DFT results

Ba2ScBiN6 (space group No. 123), m/n superlattice, m = 2, n = 2 by PET-MAD-S 1.6 (machine-learned potential) → volume per atom 16.1 A^3/atom
TiCoSi (space group No. 62) by r²SCAN → volume per atom 12.8 A^3/atom
In4HgSeTeS (space group No. 10), m/n superlattice, m = 3, n = 3 by GGA-PBEsol → volume per atom 25.2 A^3/atom
CoPt2Al2 (space group No. 44) by r²SCAN → volume per atom 13.7 A^3/atom
A15 Nb3Sn by GGA-PBEsol → volume per atom 18.2 A^3/atom [measured: volume = 18.42 Å³/atom (diffraction)]
ZrTl3Cd3 (space group No. 160), m/n superlattice, m = 2, n = 2 by PET-MAD-S 1.6 (machine-learned potential) → volume per atom 25.4 A^3/atom
Ir2GaGe (space group No. 26), m/n superlattice, m = 1, n = 1 by r²SCAN → volume per atom 15.0 A^3/atom
Y2Cr2In (space group No. 65) by GGA-PBEsol → volume per atom 20.9 A^3/atom